First-principles data

In experiments on SnTe (Fm-3m), the volume is 31.45 Å³/atom (diffraction). Calculations on orthorhombic stannous telluride in Pnma, orthorhombic with r2SCAN+rVV10 yield an average volume per atom of 32.2 A^3/atom.

Calculations on tetragonal BaMg₅Sb₄ in I4̄, tetragonal (no spin) with r2SCAN+rVV10 yield a density ρ of 4.14 g/cm³ and an E_coh of 2.91 eV per atom.

Calculations on triclinic Rb₃AgSnO₅ in P1̄, triclinic with HSE06 yield a calculated energy gap of 1.99 eV.

With r2SCAN+U, we obtain for monoclinic LuFeO₂(OH)₂ in Cc, monoclinic a largest atomic magnetic moment of 3.93 μB, a magnetization of 0.00 T and an energy advantage of parallel spin alignment over the best alternative arrangement of -86.1 meV per magnetic atom.